L21 MnFe<sub>2</sub>Si / r²SCAN / direction-averaged coefficient of linear thermal expansion (CLTE) at 300 K: 9.5 ppm/K / average linear CTE (300–1000 K): 10.7 ppm/K / fully quasi-harmonic thermal expansion coefficient at 300 K: 10.1 ppm/K / electronic thermal expansion coefficient α<sub>el</sub>: 0.2 ppm/K / Grüneisen parameter γ at 300 K: 1.77 / thermal pressure slope α<sub>V</sub>·K<sub>T</sub> at 300 K: 6.0 MPa/K
Zr<sub>7</sub>Sr<sub>2</sub>O<sub>16</sub> in R-3 / r²SCAN / direction-averaged coefficient of linear thermal expansion (CLTE) at 300 K: 7.4 ppm/K / average linear CTE (300–1000 K): 8.6 ppm/K / fully quasi-harmonic thermal expansion coefficient at 300 K: 7.7 ppm/K / Grüneisen parameter γ at 300 K: 1.62 / thermal pressure slope α<sub>V</sub>·K<sub>T</sub> at 300 K: 4.1 MPa/K / ZPE-induced relative change in equilibrium volume: 0.65 % of volume
Al<sub>16</sub>Pd<sub>7</sub>Hf<sub>6</sub> in Fm-3m / r²SCAN / direction-averaged coefficient of linear thermal expansion (CLTE) at 300 K: 9.6 ppm/K / average linear CTE (300–1000 K): 10.3 ppm/K / fully quasi-harmonic thermal expansion coefficient at 300 K: 10.1 ppm/K / Grüneisen parameter γ at 300 K: 1.73 / thermal pressure slope α<sub>V</sub>·K<sub>T</sub> at 300 K: 4.0 MPa/K / ZPE-induced relative change in equilibrium volume: 0.48 % of volume
Ga<sub>2</sub>Ca<sub>2</sub>O<sub>5</sub> in Ima2 / r²SCAN / direction-averaged coefficient of linear thermal expansion (CLTE) at 300 K: 10.5 ppm/K / fully quasi-harmonic thermal expansion coefficient at 300 K: 11.2 ppm/K / Grüneisen parameter γ at 300 K: 1.63 / thermal pressure slope α<sub>V</sub>·K<sub>T</sub> at 300 K: 4.4 MPa/K / ZPE-induced relative change in equilibrium volume: 0.84 % of volume / equilibrium volume at 300 K: 12.24 Å^3/atom
Mn<sub>2</sub>Ge in P6<sub>3</sub>/mmc / r²SCAN / direction-averaged coefficient of linear thermal expansion (CLTE) at 300 K: 18.0 ppm/K / fully quasi-harmonic thermal expansion coefficient at 300 K: 19.9 ppm/K / electronic thermal expansion coefficient α<sub>el</sub>: -0.1 ppm/K / Grüneisen parameter γ at 300 K: 1.62 / thermal pressure slope α<sub>V</sub>·K<sub>T</sub> at 300 K: 4.4 MPa/K / ZPE-induced relative change in equilibrium volume: 0.68 % of volume
chalcopyrite CuGaSe2 in I-42d / r²SCAN / direction-averaged coefficient of linear thermal expansion (CLTE) at 300 K: 9.8 ppm/K / average linear CTE (300–1000 K): 10.3 ppm/K / fully quasi-harmonic thermal expansion coefficient at 300 K: 10.3 ppm/K / Grüneisen parameter γ at 300 K: 1.12 / thermal pressure slope α<sub>V</sub>·K<sub>T</sub> at 300 K: 2.0 MPa/K / ZPE-induced relative change in equilibrium volume: 0.45 % of volume; vs lab value: linear thermal expansion coefficient = 13.1 10⁻⁶/K (in the basal plane, 295 K)
FeCrP in Pnma / r²SCAN / direction-averaged coefficient of linear thermal expansion (CLTE) at 300 K: 9.0 ppm/K / average linear CTE (300–1000 K): 10.2 ppm/K / fully quasi-harmonic thermal expansion coefficient at 300 K: 9.4 ppm/K / Grüneisen parameter γ at 300 K: 1.58 / thermal pressure slope α<sub>V</sub>·K<sub>T</sub> at 300 K: 4.8 MPa/K / ZPE-induced relative change in equilibrium volume: 0.67 % of volume
ε-SnAg<sub>3</sub> / r²SCAN / direction-averaged coefficient of linear thermal expansion (CLTE) at 300 K: 24.0 ppm/K / fully quasi-harmonic thermal expansion coefficient at 300 K: 31.0 ppm/K / electronic thermal expansion coefficient α<sub>el</sub>: 0.1 ppm/K / Grüneisen parameter γ at 300 K: 2.87 / thermal pressure slope α<sub>V</sub>·K<sub>T</sub> at 300 K: 6.2 MPa/K / ZPE-induced relative change in equilibrium volume: 0.46 % of volume; vs lab value: linear thermal expansion coefficient = 21 10⁻⁶/K (298 to 333 K)